At the LAK level, CoNi4Si10 (space group I4/m) (+1% biaxial strain in the (001) plane) shows a density of states within about 0.4 eV of the Fermi level of 0.183 states/eV per atom.

According to r2SCAN+rVV10, rhombohedral Sn$_{3}$Si$_{4}$C$_{3}$Ge$_{4}$ (space group R3m) (at 6 GPa) has a density of states within about 0.4 eV of the Fermi level of 0.276 states/eV per atom.

At the DFT (r2SCAN) level, hexagonal W$_{3}$HfSe$_{6}$Te$_{2}$ (space group P$\bar{6}$m2) shows a density of states within about 0.4 eV of the Fermi level of 0.164 states/eV per atom.

At the PBE+D3(BJ) level, trigonal W$_{3}$VSe$_{6}$Te$_{2}$ (space group P3m1) shows a density of states within about 0.4 eV of the Fermi level of 0.174 states/eV per atom, a spin polarisation near the Fermi level of -25.25 % and a largest spin moment on one atom of 0.844 μB.

At the DFT (LDA) level, monoclinic Sn$_{3}$Ge$_{5}$ (space group Pm) (at 0.5 GPa) shows a density of states within about 0.4 eV of the Fermi level of 0.091 states/eV per atom.

At the DFT-PBE level, Pt3Pd2Ni3Si4 (space group Pm) (+0.5% uniaxial strain along [001]) shows a density of states within about 0.4 eV of the Fermi level of 0.212 states/eV per atom, an energy relative to the unstrained cell of 0.161 meV/atom and a uniaxial stress, positive in tension of 0.778 GPa.

According to rev-vdW-DF2, orthorhombic Sn$_{2}$SeTe$_{3}$ (space group Imm2) has a density of states within about 0.4 eV of the Fermi level of 0.309 states/eV per atom.

According to DFT-PBE, La2YTi3O9 (space group P-3m1) has a density of states within about 0.4 eV of the Fermi level of 0.425 states/eV per atom.

According to DFT-PBE, TaAl5 (space group R-3c) (+0.75% uniaxial strain along [0001]) has a density of states within about 0.4 eV of the Fermi level of 0.282 states/eV per atom and a uniaxial stress, positive in tension of 1.716 GPa.

At the vdW-DF-cx level, trigonal TaWTi$_{2}$N$_{4}$ (space group P3m1) (+2.4% uniaxial strain along [0001], other dimensions held) shows a density of states within about 0.4 eV of the Fermi level of 0.407 states/eV per atom.

According to PBE+D3(BJ), V2SeTe3 (space group P-3m1) (on the lattice of W2SeTe3) has a density of states within about 0.4 eV of the Fermi level of 0.605 states/eV per atom, a spin polarisation near the Fermi level of -21.44 % and a largest spin moment on one atom of 0.784 μB.

According to DFT (r2SCAN), hexagonal LaIr$_{3}$GeSi (space group P6/mmm) has a density of states within about 0.4 eV of the Fermi level of 0.275 states/eV per atom.

At the PBE+D3(BJ) level, trigonal SnReS$_{2}$Se$_{2}$ (space group P3m1) (-1% biaxial strain in the (0001) plane) shows a density of states within about 0.4 eV of the Fermi level of 0.503 states/eV per atom, an energy relative to the unstrained cell of 3.158 meV/atom and a mean in-plane stress, positive in tension of -1.867 GPa.

At the DFT (r2SCAN) level, TaNbN2 (space group Cm) shows a density of states within about 0.4 eV of the Fermi level of 0.506 states/eV per atom.

At the DFT (r2SCAN) level, orthorhombic Ni$_{2}$Si (space group Pnma) shows a density of states within about 0.4 eV of the Fermi level of 0.397 states/eV per atom.

According to PBE+SOC, monoclinic HfTi$_{2}$N$_{3}$ (space group P2$_{1}$/m) has a density of states within about 0.4 eV of the Fermi level of 0.402 states/eV per atom and an energy relative to the P2/m order of -7.148 meV/atom.

At the DFT-PBEsol level, monoclinic SnGeBi$_{4}$Te$_{8}$ (space group C2/m) (-0.75% biaxial strain in the (001) plane) shows a density of states within about 0.4 eV of the Fermi level of 0.445 states/eV per atom.

According to DFT-PBE, ScBSb2 (space group Cm) has a density of states within about 0.4 eV of the Fermi level of 0.291 states/eV per atom.

At the DFT-PBEsol level, Ta5Ti2Ru7 (space group P4/mmm) shows a density of states within about 0.4 eV of the Fermi level of 0.819 states/eV per atom.

According to DFT-PBEsol, monoclinic Co2RuTiSi8 (space group P2/m) (at 4 GPa) has a density of states within about 0.4 eV of the Fermi level of 0.346 states/eV per atom.

According to DFT (LDA), tetragonal Ba$_{2}$AuInCl$_{8}$ (space group P4mm) has a density of states within about 0.4 eV of the Fermi level of 0.123 states/eV per atom.

At the revPBE level, monoclinic HfZrN$_{2}$ (space group C2/m) shows a density of states within about 0.4 eV of the Fermi level of 0.313 states/eV per atom.

At the DFT (r2SCAN) level, trigonal In$_{7}$GaZrSe$_{7}$ (space group P3m1) shows a density of states within about 0.4 eV of the Fermi level of 0.336 states/eV per atom.

At the DFT-PBE level, orthorhombic V$_{2}$O$_{3}$ (space group Pnma) shows a density of states within about 0.4 eV of the Fermi level of 0.652 states/eV per atom, a spin polarisation near the Fermi level of 65.09 % and a largest spin moment on one atom of 1.654 μB. In the lab, V2O3 (C2/c) shows an ordered moment of 1.2 μB (for V, neutron diffraction).

At the TPSS level, ZrTaTi6Si8 (space group Pmm2) shows a density of states within about 0.4 eV of the Fermi level of 0.587 states/eV per atom.

According to DFT (LDA), hexagonal Hf$_{2}$Al$_{3}$C$_{4}$ (space group P6$_{3}$/mmc) has a density of states within about 0.4 eV of the Fermi level of 0.101 states/eV per atom.

At the DFT (LDA) level, VO2(B) (space group C2/m) shows a density of states within about 0.4 eV of the Fermi level of 0.509 states/eV per atom, a spin polarisation near the Fermi level of 64.69 % and a largest spin moment on one atom of 1.123 μB.

According to AM05, monoclinic GeSi$_{9}$C$_{2}$ (space group Cm) (+3% biaxial strain in the (010) plane) has a density of states within about 0.4 eV of the Fermi level of 0.138 states/eV per atom.

According to DFT-PBE, orthorhombic Nb$_{3}$Pt$_{2}$Al$_{7}$ (space group Fmmm) (on the lattice of Nb3Ni2Al7) has a density of states within about 0.4 eV of the Fermi level of 0.661 states/eV per atom.

At the PBE+D3(BJ) level, trigonal AlB$_{2}$As$_{3}$ (space group P3m1) shows a density of states within about 0.4 eV of the Fermi level of 0.320 states/eV per atom.

At the DFT-PBE level, monoclinic MnFeP$_{2}$ (space group Cm) shows a density of states within about 0.4 eV of the Fermi level of 0.723 states/eV per atom, a spin polarisation near the Fermi level of -14.55 % and a largest spin moment on one atom of 0.632 μB.

According to DFT (r2SCAN), klockmannite CuSe (space group P63/mmc) has a density of states within about 0.4 eV of the Fermi level of 0.330 states/eV per atom.